Al5InN6 (#156)
functional: HSE06@PBE
calculated maximum gap around the Fermi energy: 2.638 eV
calculated E_LUMO − E_HOMO: 2.638 eV

Sn3HfO8 (#21)
functional: B3LYP
calculated maximum gap around the Fermi energy: 4.471 eV
calculated E_LUMO − E_HOMO: 4.471 eV

Al2GaScN4 (#6), +1.6% biaxial epitaxial strain on (001), i.e. {10-10} referred to the hexagonal parent cell
functional: WC
calculated maximum gap around the Fermi energy: 2.783 eV
calculated E_LUMO − E_HOMO: 2.783 eV

ordered SnS0.5Se1.5 (#156), substitutional N impurity at the S site (NS), 1 out of 4
functional: HSE
remark: doubtful
calculated maximum gap around the Fermi energy: 0.366 eV

CsAs4F13 (#82)
functional: GGA-PBEsol
calculated maximum gap around the Fermi energy: 5.321 eV
calculated E_LUMO − E_HOMO: 5.321 eV

Ga4SeS3 (P3m1), neutral Se-on-S antisite (site 1 of 3), 32-atom cell
functional: HSE06@PBE
calculated maximum gap around the Fermi energy: 2.071 eV
calculated E_LUMO − E_HOMO: 2.071 eV

GaAl3N4 (P3m1), neutral N interstitial, under +3% of biaxial strain in the (0001) plane, 32-atom cell
functional: r²SCANh
calculated maximum gap around the Fermi energy: 1.887 eV
calculated E_LUMO − E_HOMO: 0.000 eV
total magnetic moment per cell: 1 μ_B
maximum atom-resolved spin moment: 0.348 μ_B
measured: Al0.75Ga0.25N (alloy, wurtzite, P63mc): band gap = 5.25 eV (film, 300 K, deep-UV photoluminescence)

BAl3P2As2 (#156)
functional: r²SCAN+D3(BJ)
calculated maximum gap around the Fermi energy: 0.958 eV
calculated E_LUMO − E_HOMO: 0.958 eV

TiZrPb2O6 (#25), substitutional In impurity at the Pb site (InPb), 1 out of 8
functional: HSEsol
remark: doubtful
calculated maximum gap around the Fermi energy: 1.277 eV

InAl2Y3N6 (#157), substitutional O impurity at the N site (ON) (next to 1 In and 3 Y), 8.33% O-doped
functional: GGA-PBE
calculated maximum gap around the Fermi energy: 0.914 eV
calculated E_LUMO − E_HOMO: 0.000 eV

anhydrite (CaSO4) (#63), substitutional Ag impurity at the Ca site (AgCa), 1 out of 8
functional: HSE
calculated maximum gap around the Fermi energy: 5.724 eV
calculated E_LUMO − E_HOMO: 1.573 eV
total magnetic moment per cell: 1 μ_B
maximum atom-resolved spin moment: 0.574 μ_B

tetragonal TiPbO3 (#99), substitutional Sb impurity at the Pb site (SbPb), 25% Sb-doped
functional: HSEsol
calculated maximum gap around the Fermi energy: 2.474 eV
calculated E_LUMO − E_HOMO: 0.524 eV
total magnetic moment per cell: 0.998 μ_B
maximum atom-resolved spin moment: 0.264 μ_B

Ge3Si3P4As2, substitutional Se impurity at the As site (SeAs) (next to 2 Ge and 1 Si) in a sheet, 1 out of 6
functional: GGA-PBEsol
calculated maximum gap around the Fermi energy: 1.295 eV
calculated E_LUMO − E_HOMO: 0.000 eV

TiSrO3 (#123), substitutional Y impurity at the Sr site (YSr), +1% biaxial strain in the (001) plane, 1/6 doping
functional: GGA-PBE
calculated maximum gap around the Fermi energy: 2.017 eV
calculated E_LUMO − E_HOMO: 0.000 eV
measured: undoped TiSrO3 (cubic perovskite): band gap = 3.25 eV (indirect)

Ga5Al3As8 (P3m1)
functional: GGA-PBE
calculated maximum gap around the Fermi energy: 0.538 eV
calculated E_LUMO − E_HOMO: 0.538 eV

antifluorite Li2S (Fm-3m), Cd substituting for Li, 1 in 32
functional: PBE0@PBE
calculated maximum gap around the Fermi energy: 3.251 eV
calculated E_LUMO − E_HOMO: 1.465 eV
total magnetic moment per cell: 1 μ_B
maximum atom-resolved spin moment: 0.160 μ_B

inverse spinel Mg2SnO4 (Imma), Al substituting for Sn, 1 in 4
functional: HSE03
calculated maximum gap around the Fermi energy: 3.514 eV
calculated E_LUMO − E_HOMO: 0.000 eV
total magnetic moment per cell: 1 μ_B
maximum atom-resolved spin moment: 0.303 μ_B

ordered ZnSe0.25Te0.75 (#38), substitutional Ga impurity at the Zn site (GaZn) (next to 1 Se and 3 Te), 6.25% Ga-doped
functional: GGA-PBE
calculated maximum gap around the Fermi energy: 0.598 eV
calculated E_LUMO − E_HOMO: 0.000 eV

HgPb3SeTe3 (#38)
functional: r²SCAN
calculated maximum gap around the Fermi energy: 0.481 eV
calculated E_LUMO − E_HOMO: 0.481 eV

AlAgCs2Cl6 (#225)
functional: HSE
calculated maximum gap around the Fermi energy: 3.675 eV
calculated E_LUMO − E_HOMO: 3.675 eV

Al2InScO6 (#146), neutral In vacancy (VIn), 40-site supercell
functional: GGA-PBE
calculated maximum gap around the Fermi energy: 3.374 eV
calculated E_LUMO − E_HOMO: 0.000 eV

SnSi13 (#146)
functional: LDA
calculated maximum gap around the Fermi energy: 0.582 eV
calculated E_LUMO − E_HOMO: 0.582 eV

Cd4SSe2Te (#156), neutral S vacancy (VS), 32-site supercell
functional: r²SCAN+D3(BJ)
calculated maximum gap around the Fermi energy: 0.741 eV
calculated E_LUMO − E_HOMO: 0.741 eV

Al2CO (#187)
functional: LDA
calculated maximum gap around the Fermi energy: 1.812 eV
calculated E_LUMO − E_HOMO: 1.812 eV

B2NP (P3m1), neutral P-on-N antisite, 36-atom cell
functional: GGA-PBE
calculated maximum gap around the Fermi energy: 0.419 eV
calculated E_LUMO − E_HOMO: 0.419 eV

ZrHfS2Se2 (#156), substitutional Br impurity at the Se site (BrSe) (next to 3 Hf), 1 out of 8
functional: PBE+D3(BJ)
calculated maximum gap around the Fermi energy: 0.289 eV
calculated E_LUMO − E_HOMO: 0.000 eV

ZnCdMgO3 (#156), neutral Zn-on-Mg antisite defect (ZnMg) (site 1 of 2), 36-site supercell
functional: RPBE
calculated maximum gap around the Fermi energy: 0.354 eV
calculated E_LUMO − E_HOMO: 0.354 eV

ScHF2 (#123), substitutional O impurity at the F site (OF), 25% O-doped
functional: LDA
calculated maximum gap around the Fermi energy: 3.625 eV
calculated E_LUMO − E_HOMO: 0.000 eV

ordered Mg0.75Zn0.25O (#12), substitutional Au impurity at the Zn site (AuZn), 1 out of 4
functional: HSE06@PBE
remark: doubtful
calculated maximum gap around the Fermi energy: 1.957 eV

MoWSeTe3 (#156)
functional: PBE0
calculated maximum gap around the Fermi energy: 1.775 eV
calculated E_LUMO − E_HOMO: 1.775 eV

NaGaS2 (I-42d)
functional: LDA
calculated maximum gap around the Fermi energy: 2.364 eV
calculated E_LUMO − E_HOMO: 2.364 eV

AlY3Sc2N6 (#10), neutral N vacancy (VN) (next to 4 Sc and 2 Y), 24-site supercell
functional: GGA-PBEsol
calculated maximum gap around the Fermi energy: 0.388 eV
calculated E_LUMO − E_HOMO: 0.000 eV